formula  space group  functional  least direct gap within one spin by G0W0 from r2SCAN [eV]  splitting of the conduction edge between the spins by G0W0 from r2SCAN [eV]  band gap by G0W0 from r2SCAN [eV]  splitting of the valence edge between the spins by G0W0 from r2SCAN [eV]  experiment
crednerite (CuMnO₂)  -  G0W0 from r2SCAN  1.77  0.00  1.57  0.00  -
CuSiO3  Pmma  G0W0 from r2SCAN  5.06  0.00  4.79  0.00  CuSiO3 (dehydrated dioptase, R-3): band gap = 3.52 eV (powder, 300 K, UV-VIS reflectance)